{"compound": "NbRu", "space_group": "P-6m2, no. 187", "method": "SevenNet-0 (machine-learned potential)", "volume [Å3/atom]": 16.2, "measured": "NbRu (P4/mmm): volume 15.88 Å³/atom (diffraction)"}
{"compound": "NaAgO", "space_group": "P-43m, no. 215", "method": "SevenNet-l3i5 (machine-learned potential)", "volume [Å3/atom]": 15.3, "measured": "NaAgO (I-4m2): volume 17.37 Å³/atom (diffraction)"}